Si5Ge3 in Cm by DFT-PBEsol -> enthalpy of formation 0.08 eV atom⁻¹
SnGe4Se2Te3 in Cm, No. 8 by DFT (LDA) (remark: doubtful: it includes the strain energy of another functional's geometry) -> enthalpy of formation -0.15 eV atom⁻¹
CsCl-type CsH in Pm-3m by PET-OMat-S (machine-learned potential) -> enthalpy of formation -0.13 eV atom⁻¹ [experiment: CsH (NaCl type, Fm-3m): formation enthalpy = -49.9 kJ/mol, or -0.259 eV/atom (298 K)]
Y6I5Cl, 2D sheet by DFT-r2SCAN -> enthalpy of formation -1.24 eV atom⁻¹
caesium dichloroiodide in R-3m, No. 166 by DFT-r2SCAN -> enthalpy of formation -1.37 eV atom⁻¹ [experiment: formation enthalpy = -511 kJ/mol, or -1.324 eV/atom (powder, reaction calorimetry with aqueous silver nitrate)]
ZnNiS4 in P2_1/c, No. 14 by DFT-r2SCAN -> enthalpy of formation -0.40 eV atom⁻¹
InGaAl2P4 in Pm by PET-OMat-S+D3(BJ) (machine-learned potential) -> enthalpy of formation -0.43 eV atom⁻¹
Hg2Mg3S2Te3 in Cm, No. 8 by DFT (LDA) -> enthalpy of formation -0.69 eV atom⁻¹
γ-germanium(IV) nitride in Fd-3m, No. 227 by DFT-PBEsol -> enthalpy of formation -0.14 eV atom⁻¹ [experiment: Ge3N4 (phase not stated): formation enthalpy = -15.1 kcal/mol (298 K)]
PtPdAlZn in Fmmm by DFT-PBE (remark: doubtful: it includes the strain energy of another functional's geometry) -> enthalpy of formation -0.72 eV atom⁻¹
InGaTe5 in I-4 by DFT-PBE -> enthalpy of formation -0.23 eV atom⁻¹
Pb4SSeTe2 in Pmm2, No. 25 by rev-vdW-DF2 (remark: doubtful: it includes the strain energy of another functional's geometry) -> enthalpy of formation -0.50 eV atom⁻¹
AlInO3 in R3, No. 146 by DFT-PBEsol -> enthalpy of formation -2.28 eV atom⁻¹
BiLiCl4 in C2/m, No. 12 by PET-OMAD-S+D3(BJ) (machine-learned potential) -> enthalpy of formation -1.35 eV atom⁻¹
Pb5SSe2Te2 in R3m by PET-OMAD-S (machine-learned potential) -> enthalpy of formation -0.46 eV atom⁻¹
PZT 50/50 in Pmm2, No. 25 by SevenNet-0+D3(BJ) (machine-learned potential) -> enthalpy of formation -2.45 eV atom⁻¹
Ni2SbTe2 in P63/mmc by MACE-MPA-0 (machine-learned potential) -> enthalpy of formation -0.29 eV atom⁻¹
Al2GaLi3O6 in C2/m, No. 12 by DFT (LDA) (remark: doubtful: it includes the strain energy of another functional's geometry) -> enthalpy of formation -2.86 eV atom⁻¹
PbZrSr2O6 in P4/mbm, No. 127 by vdW-DF-cx (remark: doubtful: it includes the strain energy of another functional's geometry) -> enthalpy of formation -2.82 eV atom⁻¹
B2NP in P3m1, No. 156 by DFT-r2SCAN (remark: doubtful: it includes the strain energy of another functional's geometry) -> enthalpy of formation -0.32 eV atom⁻¹
Cd5MgS3Te3 in Pm, No. 6 by DFT-PBE -> enthalpy of formation -0.63 eV atom⁻¹
TiCa2GeN4 in I-4, No. 82 by TPSS (remark: doubtful: it includes the strain energy of another functional's geometry) -> enthalpy of formation -0.99 eV atom⁻¹
AlGa4Sb5 in Imm2, No. 44 by MACE-MPA-0 (machine-learned potential) -> enthalpy of formation -0.16 eV atom⁻¹
Ni8Hf2AsP3 in Amm2, No. 38 by revTPSS (remark: doubtful: it includes the strain energy of another functional's geometry) -> enthalpy of formation -0.76 eV atom⁻¹
InGaTe2 in I222 by DFT (LDA) -> enthalpy of formation -0.23 eV atom⁻¹
Ta2ZrC3 in P-3m1, No. 164 by PET-OMat-S (machine-learned potential) -> enthalpy of formation -0.77 eV atom⁻¹
chalcopyrite magnesium silicon arsenide by DFT-PBEsol -> enthalpy of formation -0.29 eV atom⁻¹
Ca2SeSO6 in Pmn2_1, No. 31 by MACE-MPA-0 (machine-learned potential) -> enthalpy of formation -2.15 eV atom⁻¹
RbAlHf2S4O2 in Cmmm by DFT-PBE -> enthalpy of formation -1.76 eV atom⁻¹
NaGaTe2 in I-42d by PET-MAD-S 1.6 (machine-learned potential) -> enthalpy of formation -0.74 eV atom⁻¹
V3Sb2 in R-3m by MS2 (remark: doubtful: it includes the strain energy of another functional's geometry) -> enthalpy of formation -0.26 eV atom⁻¹
AgSc2NaO4 in C2/m, No. 12 by DFT (LDA) (remark: doubtful: it includes the strain energy of another functional's geometry) -> enthalpy of formation -2.80 eV atom⁻¹